Computed values

PBEsol run on Li4I3Cl (Pm-3m) finished: effective mass of electrons = 0.38 m_e
r²SCAN run on zinc-blende AlAs (F-43m, #216), at 6 GPa finished: harmonic mean of the directional hole effective masses = 0.286 m_e
PBEsol run on CuAu-ordered AsGa2P, -1% biaxial strain in the (001) plane finished: elastic stiffness constant C33 = 130.3 GPa, elastic stiffness constant C44 = 60.58 GPa, strain energy Es = 2.022 meV/atom, mean in-plane normal stress in the tension-positive convention = -1.312 GPa, isotropic Poisson ratio (VRH) = 0.253, polycrystalline P-wave velocity = 5.492 km/s
PBEsol run on delafossite CuInO2 (R-3m), at 6 GPa finished: average volume per atom = 13.0 Å3/atom; vs measured: CuInO2 (R-3m) at ambient pressure: volume = 13.60 Å³/atom (diffraction)
PBE+D3(BJ) run on rock-salt BaTe finished: average volume per atom = 42.5 Å3/atom; vs measured: volume = 42.62 Å³/atom (diffraction)
PW91 run on Al3N2Sb (P3m1) finished: computed VBM–CBM gap = 0.00 eV
PBEsol run on zinc-blende ZnS (F-43m) finished: effective mass of electrons = 0.17 m_e; vs measured: electron mass = 0.3 m_e (zincblende, 298 K)
r²SCAN run on Cu3TaS4 (I-42m) finished: average volume per atom = 18.7 Å3/atom
GW (G0W0@PBEsol) run on NaCl-type MgSe finished: computed VBM–CBM gap = 2.94 eV; vs measured: MgSe (zinc blende, F-43m): band gap = 4.05 eV (300 K)
PBEsol run on zinc-blende AlP (F-43m), +2% biaxial strain in the (001) plane finished: average volume per atom = 20.8 Å3/atom
PBEsol run on SnSr (Cmcm, #63) (remark: doubtful) finished: ⟨vF⟩ = 3.810 10⁵ m/s
LDA run on B3 BeSe, at 10 GPa (remark: without LO-TO splitting) finished: highest phonon wavenumber at q = 0 (without LO–TO splitting) = 594 cm^-1; vs measured: BeSe (F-43m): highest zone-centre phonon = 501 cm⁻¹ (film, Raman scattering)
PBEsol run on rhombohedral Bi, at 2 GPa finished: average volume per atom = 32.9 Å3/atom; vs measured: Bi (R-3m) at ambient pressure: volume = 35.38 Å³/atom (diffraction)
non-SCC DFTB (tight binding) run on wurtzite BN, -3.6% biaxial strain in the (10-10) plane, other dimensions held finished: strain energy Es = 43.12 meV/atom, mean in-plane normal stress in the tension-positive convention = -33.40 GPa
PBEsol run on Ru2CuNi (P3m1) finished: average volume per atom = 12.4 Å3/atom
PET-OMAD-S (machine-learned potential) run on AgAl3 (Pm-3m, #221) finished: incompressibility = 91 GPa